Simulation summary

According to DD-RSH-CAM, trigonal Ca3Se2Te (space group P-3m1, trigonal) has a computed band gap of 2.78 eV.

At the HSE03 level, monoclinic MoAl2 (space group P2/m, monoclinic) shows a computed band gap of 0.00 eV. Experiment gives MoAl2 (phase not stated) a band gap of 0 eV (metallic, no gap).

At the LDA+SOC level, tetragonal InBN2 (space group P-4m2, tetragonal) (under uniaxial strain of +3% in the [001] direction) shows a computed band gap of 0.58 eV.

According to LDA, Zr3W (space group Pm-3n) has a computed band gap of 0.00 eV.

At the RS-DDH level, monoclinic ScVO4 (scandium orthovanadate) (space group P2/c, monoclinic) (under an applied pressure of 3 GPa) shows a computed band gap of 3.43 eV. In the lab, ScVO4 (I41/amd) at ambient pressure shows an optical gap of 3.49 eV (77 K, lowest band of the luminescence excitation spectrum).

According to HSE06, Ta4Nb4NiPd3 (space group I4mm) has a computed band gap of 0.00 eV.

According to B3PW91, B2PSb (space group P-4m2) (on the lattice of B2PAs) has a computed band gap of 1.56 eV.

According to HSE06, orthorhombic Sr2Cu2Al (space group Immm, orthorhombic) has a computed band gap of 0.00 eV.

At the revTPSS level, rhombohedral TiCuAl2 (space group R3m, rhombohedral) shows a computed band gap of 0.00 eV.

According to r2SCAN-L, tetragonal CoPtCu (space group P4/nmm, tetragonal) has a computed band gap of 0.00 eV.

At the sX-LDA level, orthorhombic I3F (space group Cmc21, orthorhombic) shows a computed band gap of 1.48 eV.

According to LDA, rhombohedral CoCrF6 (space group R-3, rhombohedral) (keeping the CoWF6 lattice) (remark: doubtful: it relaxed to a cell whose proportions differ from the given one's by over 8%) has a computed band gap of 0.00 eV.